Simulation summary

Task: estimate the SevenNet-l3i5 (machine-learned potential) result for In2GaPAs2 [Cm].
Answer: shear modulus (Hill average) 29.60 GPa and Young's modulus (Hill average) 75.24 GPa

Task: estimate the GGA-PBE result for ZnCNi3 [Pm-3m].
Answer: bulk modulus 203 GPa

Task: estimate the PBE+D3(BJ) result for WVS4 [P-6m2] (+0.5% biaxial strain in the (0001) plane).
Answer: lattice constant a 3.164 Å, lattice constant c 11.84 Å, density 5.872 g/cm³, mean distance to the nearest neighbour 2.378 Å, shortest distance from S to its first shell of neighbours 2.348 Å and longest distance from S to its first shell of neighbours 2.408 Å

Task: estimate the GGA-PBE result for PtPdSi2 [Pmn2_1] (uniaxially strained by -1% along [010]).
Answer: density of states within about 0.2 eV of the Fermi level 0.244 states/eV per atom, energy relative to the unstrained cell 0.963 meV/atom and uniaxial stress, positive in tension -1.966 GPa

Q: What does GGA-PBEsol give for TiO2 [P3_121] (biaxial ε∥ = +3.6%, (0001) plane)?
A: The calculated smallest direct gap is 3.339 eV.
Measurements on unstrained TiO2 (anatase, I41/amd) find a smallest direct gap of 3.5 eV.

Task: estimate the MS2 result for ordered Sn0.5Si0.5O2 [C2] (uniaxially strained by +3% along [001]).
Answer: mean electron mass 0.64 m_e

Task: estimate the PET-OMat-S (machine-learned potential) result for PtFeCo3Ni3 [P4mm] (biaxial ε∥ = -1%, (001) plane).
Answer: energy relative to the unstrained cell 1.868 meV/atom and mean in-plane stress, positive in tension -2.636 GPa

Q: What does GGA-PBE give for VTaTiC3 [P3m1]?
A: The calculated band gap is 0.00 eV.

Task: estimate the rev-vdW-DF2 result for H2NiO2 [P-3m1] (+1.5% biaxial strain in the (0001) plane).
Answer: lowest optical phonon at the zone centre (negative if imaginary) 308.9 cm⁻¹

Task: estimate the PBE+D3(BJ) result for SbSeI [Pnma] (uniaxially strained by -0.5% along [100]).
Answer: volume 30.6 Å³/atom
In experiments on unstrained SbSeI (Pnma), the volume is 31.15 Å³/atom (diffraction).

Q: What does WC give for RuCo3 [P-6m2]?
A: The density of states within about 0.2 eV of the Fermi level is 1.186 states/eV per atom, the mean Fermi velocity is 2.840 10⁵ m/s, the spin polarisation near the Fermi level is -33.68 % and the largest spin moment on one atom is 1.767 μB.

Q: What does rSCAN give for Hf2ZrTiO8 [P-4m2] (+2.4% biaxial strain in the (001) plane)?
A: The energy relative to the unstrained cell is 13.57 meV/atom and the mean in-plane stress, positive in tension is 7.101 GPa.

Q: What does rev-vdW-DF2 give for PbSnSSe [Amm2]?
A: The lattice constant a is 4.290 Å, the lattice constant b is 4.210 Å, the lattice constant c is 11.75 Å, the density is 6.840 g/cm³, the mean distance to the nearest neighbour is 2.726 Å and the shortest distance from Se to its first shell of neighbours is 2.696 Å.

Q: What does PET-MAD-S 1.6 (machine-learned potential) give for TaVC2 [P63mc] (remark: doubtful: the cell is unstable against strain in DFT)?
A: The elastic constant C44 is 93.62 GPa.

Q: What does GGA-PBEsol give for a two-dimensional structure of WSeTe (both in-plane lattice constants changed by +1.5%)?
A: The calculated band gap is 1.32 eV.

Q: What does HSE06 hybrid DFT give for a sheet of ZnLu2S4 (remark: doubtful)?
A: The ionization energy is 6.89 eV.